rock-salt HoN was studied in DFT (PBE) (remark: not the ground state), where its net moment equals 2.0 μB/atom. Experimentally, it has a saturation moment per atom of 4.6 μB (0 K).
Within DFT (PBEsol), a FeNi4Pd2(100) slab [C2/m] (slab thickness = 12.7 Å) is found to have a net moment of 0.9 μB/atom.
Within DFT (r2SCAN), FeNi3 [I4/mmm] is found to have a net moment of 1.3 μB/atom. Experimentally, FeNi3 (Pm-3m) has a saturation moment per atom of 1.183 μB (magnetic induction).
Within PBE+D3(BJ), a nanosheet of Cr2MoS6 [C2/m] (1 layer thick) is found to have a net moment of 0.1 μB/atom.
The (110) surface of GdVO4 [I41/amd] (10.3 Å film) was studied in DFT (PBE), where its net moment equals 1.2 μB/atom.
Within DFT (r2SCAN), a β-Cu2O7P2(110) slab [C2/m] (slab thickness = 10.4 Å) is found to have a net moment of 0.2 μB/atom.
Within optB86b-vdW, Co4Cu3Ag [P-6m2] is found to have a net moment of 0.8 μB/atom.
Within DFT (PBEsol), a MnSi4V(100) slab [C2/m] (slab thickness = 3.8 Å) is found to have a net moment of 0.3 μB/atom.
Within DFT (r2SCAN), Ba2Co3O6Sr [C2] is found to have a net moment of 0.8 μB/atom.
Within DFT (PBEsol), CaCoNiP2 [I-4m2] is found to have a net moment of 0.1 μB/atom.
a Fe2NiRu(110) slab [P4/mmm] (slab thickness = 6.3 Å) was studied in DFT (PBEsol), where its net moment equals 1.9 μB/atom.
Within DFT (PBE), a sheet of Na2ReBr6 is found to have a net moment of 0.3 μB/atom.
Fe2PtPd [Pmmm] was studied in DFT (PBEsol), where its net moment equals 1.6 μB/atom.
O7P2V [P21] was studied in DFT (r2SCAN), where its net moment equals 0.1 μB/atom.
Within DFT (PBE), a (010)-oriented film of CoFe3 (t_film ≈ 8 Å, surface ∥ parent {110}_cubic, outermost Co → Mn) is found to have a net moment of 2.5 μB/atom.
A nanosheet of HfO4V was studied in RPBE, where its net moment equals 0.2 μB/atom.
Within r²SCAN+D3(BJ), a nanosheet of Bi2MnTe4 [R-3m] (1 layer thick) is found to have a net moment of 0.7 μB/atom.
Within DFT (PBE), GeMn3 [Pm-3m] is found to have a net moment of 1.3 μB/atom. As measured, GeMn3 (D0_22, I4/mmm) has a saturation moment per atom of 0.23 μB (298 K, composition Mn3.4Ge).
CrN3Ti2 [Immm] was studied in HSEsol, where its net moment equals 0.3 μB/atom.
a Co2CuNi(100) slab [I4/mmm] (slab thickness = 3.4 Å) was studied in DFT (PBEsol), where its net moment equals 1.1 μB/atom.
Within DFT (PBEsol), a FeGe3La(100) slab [I4mm] (slab thickness = 8.6 Å) is found to have a net moment of 0.2 μB/atom.
a Fe5Mn(100) slab [P2/m] (slab thickness = 9.6 Å) was studied in DFT (r2SCAN), where its net moment equals 2.4 μB/atom.
Co3Ge2SiTi3 [P-6] was studied in DFT (PBEsol), where its net moment equals 0.0 μB/atom.
Within r²SCAN+rVV10, a nanosheet of 1T-CrTe2 [P-3m1] (2-layer stack) is found to have a net moment of 0.9 μB/atom.
Within DFT (PBE), N5Ti2VZr2 [Immm] (remark: not the ground state) is found to have a net moment of 0.2 μB/atom.
A (0001) film of Pt2Ni (about 13 Å thick ({111} on the underlying cubic axes), with Pd for the outermost Pt) was studied in DFT (LDA) (remark: doubtful), where its net moment equals 0.5 μB/atom.
a Co(111) slab [Fm-3m] (slab thickness = 6.1 Å) was studied in RPBE (remark: doubtful), where its net moment equals 1.8 μB/atom.
a Fe3Ge(111) slab [Pm-3m] (slab thickness = 4.1 Å) was studied in DFT (PBEsol), where its net moment equals 1.7 μB/atom.
L12 PrPt3 [Pm-3m] was studied in WC, where its net moment equals 0.4 μB/atom.
Within PBE0+D3(BJ)-ATM, VHf2NbO8 [I-4] is found to have a net moment of 0.2 μB/atom.
Within DFT (PBEsol), the (110) surface of B2 CoFe [Pm-3m] (4.0 Å film) is found to have a net moment of 2.2 μB/atom.
a CuO2Sn(100) slab [I4mm] (slab thickness = 7.7 Å) was studied in DFT (PBEsol), where its net moment equals 0.1 μB/atom.